| crystal | symmetry | case | method | result | experimental value |
|---|---|---|---|---|---|
| ternary skutterudite Ge3Ir2Se3 | R-3, no. 148 | - | AMSET without the carriers' screening of phonons (r2SCAN's bands fitted to HSE06's, with spin-orbit coupling) | mobility of electrons at 300 K by AMSET 46 cm²/(V s); peak power factor with electrons at 300 K by AMSET 17.9 μW/(cm K²); Seebeck coefficient with 10¹⁹ electrons per cm³ at 300 K by AMSET -374 μV/K; peak figure of merit with electrons at 300 K for an assumed lattice 0.41; mobility of electrons at 300 K by AMSET along the second-best axis 36 cm²/(V s); rate at which polar phonons scatter electrons in the pure crystal at 300 K 35.8 per ps | - |
| AsGeInSe | R3m, no. 160 | temperature: 300, bands: hse06, carriers: electrons, doping: 19 | AMSET without the carriers' screening of phonons (r2SCAN's bands fitted to HSE06's, with spin-orbit coupling) | mobility of electrons at 300 K by AMSET 473 cm²/(V s); mobility of electrons at 300 K by AMSET along the second-best axis 467 cm²/(V s); share of polar phonons in the pure crystal's scattering of electrons at 300 K 89 %; rate at which polar phonons scatter electrons in the pure crystal at 300 K 13.0 per ps; mobility with 10¹⁹ electrons per cm³ at 300 K by AMSET 225 cm²/(V s); conductivity with 10¹⁹ electrons per cm³ at 300 K by AMSET 360 S/cm | - |
| AsSb | Pnma, no. 62 | temperature: 300, bands: hse06, carriers: electrons, doping: 19 | AMSET without the carriers' screening of phonons (r2SCAN's bands fitted to HSE06's, with spin-orbit coupling) | mobility of electrons at 300 K by AMSET 901 cm²/(V s); mobility of electrons at 300 K by AMSET along the second-best axis 215 cm²/(V s); share of polar phonons in the pure crystal's scattering of electrons at 300 K 40 %; rate at which polar phonons scatter electrons in the pure crystal at 300 K 3.6 per ps; mobility with 10¹⁹ electrons per cm³ at 300 K by AMSET 335 cm²/(V s); conductivity with 10¹⁹ electrons per cm³ at 300 K by AMSET 537 S/cm | - |
| bixbyite Ga2O3 | - | temperature: 300, bands: hse06, carriers: electrons, doping: 19 | AMSET (r2SCAN's bands fitted to HSE06's, with spin-orbit coupling) | mobility of electrons at 300 K by AMSET 354 cm²/(V s); mobility of electrons at 300 K by AMSET along the second-best axis 354 cm²/(V s); share of polar phonons in the pure crystal's scattering of electrons at 300 K 95 %; rate at which polar phonons scatter electrons in the pure crystal at 300 K 17.3 per ps; mobility with 10¹⁹ electrons per cm³ at 300 K by AMSET 197 cm²/(V s); conductivity with 10¹⁹ electrons per cm³ at 300 K by AMSET 316 S/cm | Ga2O3 (C2/m): electron mobility 160 cm²/(V s) (295 K, Hall mobility, Hall effect) |
| Co3IrGe3Sb6Te3 | R-3 | temperature: 300, bands: hse06, carriers: electrons, doping: 19 | AMSET without the carriers' screening of phonons (r2SCAN's bands fitted to HSE06's, with spin-orbit coupling) | mobility of electrons at 300 K by AMSET 240 cm²/(V s); mobility of electrons at 300 K by AMSET along the second-best axis 260 cm²/(V s); share of polar phonons in the pure crystal's scattering of electrons at 300 K 96 %; rate at which polar phonons scatter electrons in the pure crystal at 300 K 11.8 per ps; mobility with 10¹⁹ electrons per cm³ at 300 K by AMSET 155 cm²/(V s); conductivity with 10¹⁹ electrons per cm³ at 300 K by AMSET 249 S/cm | - |
| Cs2Cu7Nb3Te12 | Imm2, no. 44 | temperature: 300, bands: hse06, carriers: electrons, doping: 19 | AMSET without the carriers' screening of phonons (r2SCAN's bands fitted to HSE06's, with spin-orbit coupling) | mobility of electrons at 300 K by AMSET 8 cm²/(V s); mobility of electrons at 300 K by AMSET along the second-best axis 8 cm²/(V s); share of polar phonons in the pure crystal's scattering of electrons at 300 K 98 %; rate at which polar phonons scatter electrons in the pure crystal at 300 K 126.6 per ps; mobility with 10¹⁹ electrons per cm³ at 300 K by AMSET 7 cm²/(V s); conductivity with 10¹⁹ electrons per cm³ at 300 K by AMSET 10 S/cm | - |
| MgAs2Te2Se2 | Pnma | - | AMSET without the carriers' screening of phonons (r2SCAN's bands fitted to HSE06's, with spin-orbit coupling) | mobility of electrons at 300 K by AMSET 159 cm²/(V s); peak power factor with electrons at 300 K by AMSET 11.0 μW/(cm K²); Seebeck coefficient with 10¹⁹ electrons per cm³ at 300 K by AMSET -240 μV/K; peak figure of merit with electrons at 300 K for an assumed lattice 0.29; mobility of electrons at 300 K by AMSET along the second-best axis 131 cm²/(V s); rate at which polar phonons scatter electrons in the pure crystal at 300 K 34.8 per ps | - |
| Cu3NaSe4Ti | P-43m, no. 215 | temperature: 300, bands: hse06, carriers: electrons, doping: 19 | AMSET without the carriers' screening of phonons (r2SCAN's bands fitted to HSE06's, with spin-orbit coupling) | mobility of electrons at 300 K by AMSET 15 cm²/(V s); mobility of electrons at 300 K by AMSET along the second-best axis 15 cm²/(V s); share of polar phonons in the pure crystal's scattering of electrons at 300 K 71 %; rate at which polar phonons scatter electrons in the pure crystal at 300 K 46.7 per ps; mobility with 10¹⁹ electrons per cm³ at 300 K by AMSET 9 cm²/(V s); conductivity with 10¹⁹ electrons per cm³ at 300 K by AMSET 14 S/cm | - |
| GaO6PbSb | P42nm, no. 102 | temperature: 300, bands: hse06, carriers: electrons, doping: 19 | AMSET (r2SCAN's bands fitted to HSE06's, with spin-orbit coupling) | mobility of electrons at 300 K by AMSET 310 cm²/(V s); mobility of electrons at 300 K by AMSET along the second-best axis 290 cm²/(V s); share of polar phonons in the pure crystal's scattering of electrons at 300 K 97 %; rate at which polar phonons scatter electrons in the pure crystal at 300 K 26.2 per ps; mobility with 10¹⁹ electrons per cm³ at 300 K by AMSET 235 cm²/(V s); conductivity with 10¹⁹ electrons per cm³ at 300 K by AMSET 376 S/cm | - |
| GeSbTe | P3m1, no. 156 | temperature: 300, bands: hse06, carriers: electrons, doping: 19 | AMSET without the carriers' screening of phonons (r2SCAN's bands fitted to HSE06's, with spin-orbit coupling) | mobility of electrons at 300 K by AMSET 1010 cm²/(V s); mobility of electrons at 300 K by AMSET along the second-best axis 726 cm²/(V s); share of polar phonons in the pure crystal's scattering of electrons at 300 K 65 %; rate at which polar phonons scatter electrons in the pure crystal at 300 K 8.2 per ps; mobility with 10¹⁹ electrons per cm³ at 300 K by AMSET 846 cm²/(V s); conductivity with 10¹⁹ electrons per cm³ at 300 K by AMSET 1426 S/cm | - |
| CsGaGe28P4 | F-43m | temperature: 300, bands: hse06, carriers: electrons, doping: 19 | AMSET without the carriers' screening of phonons (r2SCAN's bands fitted to HSE06's, with spin-orbit coupling) | mobility of electrons at 300 K by AMSET 872 cm²/(V s); mobility of electrons at 300 K by AMSET along the second-best axis 872 cm²/(V s); share of polar phonons in the pure crystal's scattering of electrons at 300 K 96 %; rate at which polar phonons scatter electrons in the pure crystal at 300 K 9.9 per ps; mobility with 10¹⁹ electrons per cm³ at 300 K by AMSET 454 cm²/(V s); conductivity with 10¹⁹ electrons per cm³ at 300 K by AMSET 727 S/cm | - |
| KGeSb | Pnma | - | AMSET without the carriers' screening of phonons (r2SCAN's bands fitted to HSE06's, with spin-orbit coupling) | mobility of electrons at 300 K by AMSET 55 cm²/(V s); peak power factor with electrons at 300 K by AMSET 31.0 μW/(cm K²); Seebeck coefficient with 10¹⁹ electrons per cm³ at 300 K by AMSET -419 μV/K; peak figure of merit with electrons at 300 K for an assumed lattice 0.65; mobility of electrons at 300 K by AMSET along the second-best axis 1 cm²/(V s); rate at which polar phonons scatter electrons in the pure crystal at 300 K 78.5 per ps | - |
| BaSnGeSbAs | P42 | temperature: 300, bands: hse06, carriers: electrons, doping: 19 | AMSET without the carriers' screening of phonons (r2SCAN's bands fitted to HSE06's, with spin-orbit coupling) | mobility of electrons at 300 K by AMSET 118 cm²/(V s); mobility of electrons at 300 K by AMSET along the second-best axis 152 cm²/(V s); share of polar phonons in the pure crystal's scattering of electrons at 300 K 98 %; rate at which polar phonons scatter electrons in the pure crystal at 300 K 48.4 per ps; mobility with 10¹⁹ electrons per cm³ at 300 K by AMSET 100 cm²/(V s); conductivity with 10¹⁹ electrons per cm³ at 300 K by AMSET 161 S/cm | - |
| rutile GeO2 | - | temperature: 300, bands: hse06, carriers: electrons, doping: 19 | AMSET (r2SCAN's bands fitted to HSE06's, without spin-orbit coupling) | mobility of electrons at 300 K by AMSET 371 cm²/(V s); mobility of electrons at 300 K by AMSET along the second-best axis 343 cm²/(V s); share of polar phonons in the pure crystal's scattering of electrons at 300 K 88 %; rate at which polar phonons scatter electrons in the pure crystal at 300 K 14.9 per ps; mobility with 10¹⁹ electrons per cm³ at 300 K by AMSET 191 cm²/(V s); conductivity with 10¹⁹ electrons per cm³ at 300 K by AMSET 307 S/cm | - |
| cubic Hf3N4 | I-43d, no. 220 | temperature: 300, carriers: electrons, doping: 19 | AMSET in r2SCAN | mobility of electrons at 300 K by AMSET 304 cm²/(V s); Seebeck coefficient with 10¹⁹ electrons per cm³ at 300 K by AMSET -191 μV/K; peak power factor with electrons at 300 K by AMSET 17.0 μW/(cm K²) | - |
| CaCdSb2Zn | P3m1, no. 156 | temperature: 300, bands: hse06, carriers: electrons, doping: 19 | AMSET without the carriers' screening of phonons (r2SCAN's bands fitted to HSE06's, with spin-orbit coupling) | mobility of electrons at 300 K by AMSET 287 cm²/(V s); mobility of electrons at 300 K by AMSET along the second-best axis 419 cm²/(V s); share of polar phonons in the pure crystal's scattering of electrons at 300 K 85 %; rate at which polar phonons scatter electrons in the pure crystal at 300 K 30.3 per ps; mobility with 10¹⁹ electrons per cm³ at 300 K by AMSET 214 cm²/(V s); conductivity with 10¹⁹ electrons per cm³ at 300 K by AMSET 343 S/cm | - |
| AlGeNO2 | Cc, no. 9 | temperature: 300, bands: hse06, carriers: electrons, doping: 19 | AMSET (r2SCAN's bands fitted to HSE06's, with spin-orbit coupling) | mobility of electrons at 300 K by AMSET 137 cm²/(V s); mobility of electrons at 300 K by AMSET along the second-best axis 135 cm²/(V s); share of polar phonons in the pure crystal's scattering of electrons at 300 K 68 %; rate at which polar phonons scatter electrons in the pure crystal at 300 K 23.7 per ps; mobility with 10¹⁹ electrons per cm³ at 300 K by AMSET 120 cm²/(V s); conductivity with 10¹⁹ electrons per cm³ at 300 K by AMSET 191 S/cm | - |
| Al2Te5 | I4/m, no. 87 | temperature: 300, bands: hse06, carriers: electrons, doping: 19 | AMSET without the carriers' screening of phonons (r2SCAN's bands fitted to HSE06's, with spin-orbit coupling) | mobility of electrons at 300 K by AMSET 66 cm²/(V s); mobility of electrons at 300 K by AMSET along the second-best axis 75 cm²/(V s); share of polar phonons in the pure crystal's scattering of electrons at 300 K 97 %; rate at which polar phonons scatter electrons in the pure crystal at 300 K 45.3 per ps; mobility with 10¹⁹ electrons per cm³ at 300 K by AMSET 48 cm²/(V s); conductivity with 10¹⁹ electrons per cm³ at 300 K by AMSET 76 S/cm | - |
| Zr3Pt3Sb4 | I-43d | - | AMSET without the carriers' screening of phonons (r2SCAN's bands fitted to HSE06's, with spin-orbit coupling) | mobility of electrons at 300 K by AMSET 129 cm²/(V s); peak power factor with electrons at 300 K by AMSET 21.9 μW/(cm K²); Seebeck coefficient with 10¹⁹ electrons per cm³ at 300 K by AMSET -284 μV/K; peak figure of merit with electrons at 300 K for an assumed lattice 0.47; mobility of electrons at 300 K by AMSET along the second-best axis 129 cm²/(V s); rate at which polar phonons scatter electrons in the pure crystal at 300 K 22.4 per ps | - |
| Cs3Bi | Fm-3m | temperature: 300, bands: hse06, carriers: electrons, doping: 19 | AMSET without the carriers' screening of phonons (r2SCAN's bands fitted to HSE06's, with spin-orbit coupling) | mobility of electrons at 300 K by AMSET 107 cm²/(V s); mobility of electrons at 300 K by AMSET along the second-best axis 107 cm²/(V s); share of polar phonons in the pure crystal's scattering of electrons at 300 K 99 %; rate at which polar phonons scatter electrons in the pure crystal at 300 K 112.0 per ps; mobility with 10¹⁹ electrons per cm³ at 300 K by AMSET 89 cm²/(V s); conductivity with 10¹⁹ electrons per cm³ at 300 K by AMSET 143 S/cm | - |
| AuCdCuSiTe4 | Pc, no. 7 | - | AMSET without the carriers' screening of phonons (r2SCAN's bands fitted to HSE06's, with spin-orbit coupling) | mobility of electrons at 300 K by AMSET 1215 cm²/(V s); peak power factor with electrons at 300 K by AMSET 6.2 μW/(cm K²); Seebeck coefficient with 10¹⁹ electrons per cm³ at 300 K by AMSET -86 μV/K; peak figure of merit with electrons at 300 K for an assumed lattice 0.16; mobility of electrons at 300 K by AMSET along the second-best axis 1104 cm²/(V s); rate at which polar phonons scatter electrons in the pure crystal at 300 K 11.8 per ps | - |
| NaSiB3 | Pnma | temperature: 300, bands: hse06, carriers: electrons, doping: 19 | AMSET (r2SCAN's bands fitted to HSE06's, without spin-orbit coupling) | mobility of electrons at 300 K by AMSET 144 cm²/(V s); mobility of electrons at 300 K by AMSET along the second-best axis 138 cm²/(V s); share of polar phonons in the pure crystal's scattering of electrons at 300 K 96 %; rate at which polar phonons scatter electrons in the pure crystal at 300 K 23.2 per ps; mobility with 10¹⁹ electrons per cm³ at 300 K by AMSET 103 cm²/(V s); conductivity with 10¹⁹ electrons per cm³ at 300 K by AMSET 165 S/cm | - |
| MgCdSb2 | P212121 | temperature: 300, bands: hse06, carriers: electrons, doping: 19 | AMSET without the carriers' screening of phonons (r2SCAN's bands fitted to HSE06's, with spin-orbit coupling) | mobility of electrons at 300 K by AMSET 216 cm²/(V s); mobility of electrons at 300 K by AMSET along the second-best axis 259 cm²/(V s); share of polar phonons in the pure crystal's scattering of electrons at 300 K 96 %; rate at which polar phonons scatter electrons in the pure crystal at 300 K 27.5 per ps; mobility with 10¹⁹ electrons per cm³ at 300 K by AMSET 166 cm²/(V s); conductivity with 10¹⁹ electrons per cm³ at 300 K by AMSET 266 S/cm | - |
| GaO | Pbca, no. 61 | temperature: 300, bands: hse06, carriers: electrons, doping: 19 | AMSET (r2SCAN's bands fitted to HSE06's, with spin-orbit coupling) | mobility of electrons at 300 K by AMSET 184 cm²/(V s); mobility of electrons at 300 K by AMSET along the second-best axis 137 cm²/(V s); share of polar phonons in the pure crystal's scattering of electrons at 300 K 94 %; rate at which polar phonons scatter electrons in the pure crystal at 300 K 32.5 per ps; mobility with 10¹⁹ electrons per cm³ at 300 K by AMSET 123 cm²/(V s); conductivity with 10¹⁹ electrons per cm³ at 300 K by AMSET 197 S/cm | - |